PBE predicts that Zr substituting for Al in In3AlO6 (space group R3) (1 in 4) has a lattice constant a of 5.455 Å, a lattice constant c of 14.45 Å, a mean distance from the doped site to its 6 nearest neighbours of 2.113 Å and a change in volume per atom of 3.741 %.

PBE gives the (11-20) surface of PtIr (space group R-3m) (9.6 Å film) (remark: doubtful: it includes the strain energy of another functional's geometry) a surface energy of 2.34 J/m².

PBEsol predicts that the neutral $\mathrm{v_{O}}$ defect (site 4 of 6) in ordered Ga$_2$Sn$_{0.5}$Si$_{0.5}$O$_5$ (space group Amm2, no. 38) (relative to the pure elements, supercell of 48 atoms) has a defect formation energy of 4.62 eV.

LDA predicts that ordered InP$_{0.4}$As$_{0.4}$Sb$_{0.2}$ (space group I$\bar{4}$m2, no. 119) has an energy of formation of -0.16 eV per atom.

TPSS gives the (11$\bar{2}$0) surface plane of ordered AgBr$_{0.5}$I$_{0.5}$ (space group R3m, no. 160) (8.9 Å thick film) an electron affinity of 4.01 eV.

PBEsol predicts that the $\mathrm{F_{O}}$ defect in BaTi$_2$As$_2$O (space group P4/mmm, no. 123) (substituted fraction x = 1/4) has a density of states within about 0.4 eV of the Fermi level of 0.647 states/eV per atom.

PBE0@PBE gives the (010) surface plane of monoclinic KO$_3$Cl (5.6 Å thick film) a theoretical band gap of 7.68 eV. Experimentally, bulk KO3Cl (P21/m) has a band gap of 8.0 eV (reflection and photoemission yield spectra).

r2SCAN+rVV10 predicts that the $\mathrm{Ge_{Sc}}$ defect in InScGa$_2$O$_6$ (space group R3, no. 146) (substituted fraction x = 1/4) has a theoretical widest gap near the Fermi level of 3.108 eV and a theoretical gap between filled and empty levels of 0.000 eV.

r²SCAN gives copper diselenide (CuSe$_2$) (space group Pnnm, no. 58) a density of states within about 0.2 eV of the Fermi level of 0.487 states/eV per atom.

PW91 gives the (100) surface plane of Ti$_2$NiSn (space group Ama2, no. 40) (4.6 Å thick film) a density of states at the Fermi level of 1.468 states/eV per atom.

PET-MAD-S 1.6 (machine-learned potential) predicts that TaNbN (space group P4/nmm, no. 129) has a shear modulus (Hill average) of 117.7 GPa, a Young's modulus (Hill average) of 304.3 GPa, an elastic constant C11 of 413.3 GPa, an elastic constant C12 of 212.3 GPa, an elastic constant C13 of 152.0 GPa and an elastic constant C33 of 356.1 GPa.

PBE gives Zn substituting for Ga in GaAlB2N4 (space group P3m1) (1 in 4) a lattice constant a of 2.869 Å, a lattice constant c of 9.580 Å, a mean distance from the doped site to its 4 nearest neighbours of 1.934 Å and a change in volume per atom of -0.390 %.

r²SCAN predicts that the (100) surface plane of Pd$_2$InSb (space group Pmn2$_1$, no. 31) (5.9 Å thick film) (remark: doubtful: it includes the strain energy of another functional's geometry) has a surface energy of 1.03 J/m².

PBE gives a (010) slab of ordered W$_{0.5}$Mo$_{0.5}$Si$_2$ (thickness ≈ 8 Å, indexed as {001} in the underlying tetragonal cell, Ge substituted for the outermost Si) a mean distance to the nearest neighbour of 2.624 Å, a height between the outermost atoms of 6.764 Å and a distance from a replaced site to the nearest atom of the rest of the film of 2.704 Å.

PBEsol predicts that the (001) surface plane of TiAu$_2$ (space group I4/mmm, no. 139) (16.9 Å thick film) has a mean distance to the nearest neighbour of 2.779 Å, a distance between the film's outermost nuclei of 15.47 Å and a shortest distance between two atoms of 2.761 Å.

PBEsol predicts that In3GaP4 (space group P-43m) has a transverse speed of sound in a polycrystal of 2.781 km/s and an elastic Debye temperature of 320.3 K.